According to vdW-DF-cx, SiHBr3 (space group P63) (remark: doubtful: it relaxed to a cell whose proportions differ from the given one's by over 8%) has an atomic volume of 30 Å³/atom. At the DFT-r2SCAN level, Nb2Co3Al3 (space group P4mm) shows an atomic volume of 14 Å³/atom. At the DFT-r2SCAN level, Ta5BSn3 (space group P63/mcm) shows a formation energy of -0.1 eV atom⁻¹. At the DFT-PBEsol level, VO2 (space group C2/m) shows an atomic volume of 10 Å³/atom. When VO2 (P21/c) is measured, the volume is 9.84 Å³/atom (diffraction). According to PET-OMat-S (machine-learned potential), Cr2TiTe2Se2 (space group Cm) (under uniaxial strain of -1% in the [100] direction) has an atomic volume of 22 Å³/atom. According to r²SCAN-L, Ge3S4Te2 (space group P3m1) ((0001)-plane biaxial strain: +0.5%) has a near-Fermi-level density of states (DOS, window half-width ≈ 0.2 eV) of 0.513 states/eV per atom. According to DFT-PBEsol, Sc3AsSeS (space group Imm2) has a lowest q = 0 optical phonon frequency ν_opt (minus sign if imaginary) of 98.08 cm-1. According to vdW-DF2, C5H4O3 (space group P21/c) (P = 2 GPa) has a calculated Eg of 3.3 eV. According to DFT-r2SCAN, Ti3MoAl8 (space group Cm) has a near-Fermi-level density of states (DOS, window half-width ≈ 0.4 eV) of 0.463 states/eV per atom. At the DFT-PBEsol level, SrOsFeSe6 (space group P-31m) (remark: not the ground state; doubtful: the cells may differ in a second way, such as a distortion that only some of them made, so their differences needn't come from the stated change) shows a maximum local spin moment of 1.000 μ_B. According to DFT-HSE06, ZrTi3Ni4In2Sb2 (space group C2) has an atomic volume of 17 Å³/atom. According to DFT-HSE06, Ba3ZnN2O (space group P4/mmm) has a lattice parameter along the a axis of 4.098 Å, a cell length c of 9.190 Å, a density of 5.610 g/cm3 and a mean NN distance of 2.282 Å. At the DFT-r2SCAN level, Mn2ZnC (space group R-3m) shows a net magnetization of 1.2 μB per atom. According to MS1, scheelite LuVO4 has a strong-absorption onset (α = 10 μm⁻¹) of 3.481 eV, a R(589 nm) of 18.46 %, a RI at 589 nm of 2.507, an extinction coefficient at 589 nm of 0.000, a RI at 193 nm of 2.083 and an extinction coefficient at 193 nm of 1.208. At the DFT (LDA) level, Ge2TiCl7F (space group Cm) shows a mh* (harmonic average over directions) of 1.409 m_0. According to DFT-PBEsol, K2CoTe2 (space group Ibam) (no spin) has a lattice parameter along the a axis of 7.176 Å, a lattice parameter b of 13.72 Å, a cell length c of 6.488 Å, a density of 4.079 g/cm3 and a mean NN distance of 2.868 Å. According to DFT-PBEsol, UIr (space group P21/c) (under uniaxial strain of +4.5% in the [010] direction) has a net magnetization of 0.7 μB per atom. In experiments on unstrained UIr (P21/c), the saturation moment per atom is 0.25 μB (2 K, magnetisation along the easy axis). According to DFT-PBEsol, MgHg2Zn3Te6 (space group P3m1) has an electron effective mass of 0.04 m_0. According to DFT (LDA), Ti3B2O (space group C2/m) (remark: doubtful: it includes the strain energy of another functional's geometry) has a formation energy of -1.5 eV atom⁻¹. At the DFT-PBEsol level, Mn2Rh3Sb (space group P-3m1) ((0001)-plane biaxial strain: -3%) shows a net magnetization of 1.5 μB per atom. At the HSE06+D3(BJ) level, TiSe2 (space group Pa-3) shows a near-Fermi-level density of states (DOS, window half-width ≈ 0.4 eV) of 0.410 states/eV per atom. At the r²SCAN+D3(BJ) level, AsFCl2 (space group Cm) (P = 4 GPa) (remark: doubtful: it relaxed to a cell whose proportions differ from the given one's by over 8%) shows an atomic volume of 21 Å³/atom. At the DFT-r2SCAN level, LaPtSi2 (space group Cmcm) (remark: doubtful: it includes the strain energy of another functional's geometry) shows a formation energy of -1.1 eV atom⁻¹. According to HSE03, AuNa2AsS4 (space group Pmn21) has a calculated Eg^dir of 1.752 eV.